First-principles data

According to HSE06, AuSr<sub>2</sub>H<sub>3</sub> in P-3m1 has an atomic volume of 18.5 Å³ per atom.

At the r2SCAN+rVV10 level, AgBa<sub>3</sub>O<sub>4</sub>F in C2/m shows an atomic volume of 18.8 Å³ per atom.

At the r2SCAN+rVV10 level, K<sub>3</sub>BP<sub>2</sub> in C2/c shows an atomic volume of 28.3 Å³ per atom. When it is measured, the volume is 29.20 Å³/atom (diffraction).

At the r2SCAN level, ThCdTl<sub>2</sub>Se<sub>4</sub> in P2/m shows an atomic volume of 29.7 Å³ per atom.